Computed values

1. Si$_{2}$GeC (P$\bar{4}$m2, #115), +1.6% uniaxial strain parallel to [110]: DFT (PBEsol) cell length a 3.442 Å, lattice parameter c 5.103 Å, mass per unit volume 3.869 g/cc, mean nearest-neighbor separation 2.069 Å, shortest bond length from Ge to its first coordination sphere 2.326 Å, maximum first-shell Ge–neighbour separation r$_{max}$ 2.326 Å
2. Zr$_{10}$Al$_{6}$O (P$\bar{3}$1m, #162), -2.4% biaxial strain parallel to (11$\bar{2}$0): DFT (PBE) cell length a 8.197 Å, lattice parameter c 5.382 Å, mass per unit volume 5.662 g/cc, mean nearest-neighbor separation 2.595 Å, shortest bond length from Al to its first coordination sphere 2.819 Å, maximum first-shell Al–neighbour separation r$_{max}$ 3.586 Å
3. HfTa4C5 (Immm), +0.5% uniaxial strain along [001]: r2SCAN meta-GGA cell length a 3.173 Å, unit-cell parameter b 4.499 Å, lattice parameter c 15.97 Å, mass per unit volume 14.02 g/cc, mean nearest-neighbor separation 2.238 Å, shortest bond length from C to its first coordination sphere 2.232 Å
4. 1T-TiSe$_{2}$, +2% biaxial strain parallel to (0001): PBE+D3(BJ) cell length a 3.551 Å, lattice parameter c 5.801 Å, mass per unit volume 5.393 g/cc, mean nearest-neighbor separation 2.556 Å, shortest bond length from Se to its first coordination sphere 2.556 Å, maximum first-shell Se–neighbour separation r$_{max}$ 2.556 Å [experiment: unstrained TiSe2 (C6 (CdI2 type), P-3m1): a = 3.537, c = 6 Å (298 K); unstrained TiSe2 (hexagonal, P-3m1): density 5.26 g/cm³]
5. Ge$_{2}$Bi$_{2}$Te$_{5}$ (Cm, #8), -1% uniaxial strain parallel to [010]: DFT (PBEsol) cell length a 13.57 Å, unit-cell parameter b 6.037 Å, lattice parameter c 9.570 Å, mass per unit volume 7.138 g/cc, mean nearest-neighbor separation 2.872 Å, shortest bond length from Te to its first coordination sphere 2.743 Å [experiment: unstrained Ge2Bi2Te5 (trigonal, P-3m1): density 7.244 g/cm³ (from X-ray cell)]
6. SnGeSc2Sb2S8 (C222, orthorhombic), (001) plane strained biaxially by +3%: DFT (PBEsol) cell length a 7.817 Å, unit-cell parameter b 11.03 Å, lattice parameter c 7.423 Å, mass per unit volume 4.055 g/cc, mean nearest-neighbor separation 2.604 Å, shortest bond length from Ge to its first coordination sphere 2.607 Å
7. Cd$_{2}$SeTe (R3m, #160), -1.2% biaxial strain parallel to (0001): DFT (PBE) cell length a 4.479 Å, lattice parameter c 22.41 Å, mass per unit volume 5.520 g/cc, mean nearest-neighbor separation 2.719 Å, shortest bond length from Cd to its first coordination sphere 2.675 Å, maximum first-shell Cd–neighbour separation r$_{max}$ 2.858 Å
8. CdI2-type PtSe$_{2}$, +2.4% biaxial strain parallel to (0001): PBE+D3(BJ) cell length a 3.862 Å, lattice parameter c 4.658 Å, mass per unit volume 9.742 g/cc, mean nearest-neighbor separation 2.548 Å, shortest bond length from Pt to its first coordination sphere 2.548 Å, maximum first-shell Pt–neighbour separation r$_{max}$ 2.548 Å [experiment: unstrained PtSe2 (P-3m1): density 9.53 g/cm³; unstrained PtSe2 (trigonal, C6, P-3m1): a = 3.724, c = 5.062 Å]
9. Al4HfZrC5 (R3m), +1.5% biaxial strain in the (0001) plane: r2SCAN meta-GGA cell length a 3.378 Å, lattice parameter c 40.65 Å, mass per unit volume 5.429 g/cc, mean nearest-neighbor separation 2.096 Å, shortest bond length from Hf to its first coordination sphere 2.349 Å, maximum first-shell Hf–neighbour separation r$_{max}$ 2.375 Å
10. CaMnN2 (P63/mmc), +1.5% biaxial strain in the (11-20) plane: DFT (PBE) cell length a 3.111 Å, lattice parameter c 10.78 Å, mass per unit volume 4.574 g/cc, mean nearest-neighbor separation 2.153 Å, shortest bond length from Mn to its first coordination sphere 2.063 Å, maximum first-shell Mn–neighbour separation r$_{max}$ 2.093 Å
11. orthorhombic LaTaO$_{4}$: DFT (PBE) cell length a 3.972 Å, unit-cell parameter b 14.99 Å, lattice parameter c 5.665 Å, mass per unit volume 7.557 g/cc, mean nearest-neighbor separation 2.040 Å [experiment: a = 3.946, b = 14.706, c = 5.664 Å (diffraction, on the paper's own axes)]
12. In$_{5}$AlAs$_{6}$ (P3m1, #156), -1.5% biaxial strain parallel to (0001): DFT-LDA cell length a 4.160 Å, lattice parameter c 20.90 Å, mass per unit volume 5.571 g/cc, mean nearest-neighbor separation 2.550 Å, shortest bond length from In to its first coordination sphere 2.579 Å, maximum first-shell In–neighbour separation r$_{max}$ 2.620 Å
13. CoNi$_{4}$Si$_{10}$ (Immm, #71): DFT (PBEsol) cell length a 3.797 Å, unit-cell parameter b 5.352 Å, lattice parameter c 18.96 Å, mass per unit volume 4.952 g/cc, mean nearest-neighbor separation 2.305 Å, shortest bond length from Si to its first coordination sphere 2.293 Å
14. CoPt$_{2}$NiSi$_{4}$ (Pm, #6), pressure: 1.5 GPa: r2SCAN meta-GGA cell length a 5.267 Å, unit-cell parameter b 3.445 Å, lattice parameter c 5.851 Å, mass per unit volume 9.699 g/cc, mean nearest-neighbor separation 2.314 Å, shortest bond length from Ni to its first coordination sphere 2.255 Å
15. Zn$_{3}$P$_{2}$ (Pn$\bar{3}$m, #224), pressure: 4 GPa: DFT (PBE) cell length a 5.611 Å, mass per unit volume 4.852 g/cc, mean nearest-neighbor separation 2.430 Å, shortest bond length from P to its first coordination sphere 2.430 Å, maximum first-shell P–neighbour separation r$_{max}$ 2.430 Å, volume change -4.854 % [experiment: Zn3P2 (P42/nmc) at ambient pressure: density 4.55 g/cm³ (288 to 298 K)]
16. WRu3O8 (P2/m): r2SCAN meta-GGA cell length a 4.583 Å, unit-cell parameter b 3.055 Å, lattice parameter c 9.207 Å, mass per unit volume 7.923 g/cc, mean nearest-neighbor separation 1.932 Å, conventional unit-cell parameter β 90.53 deg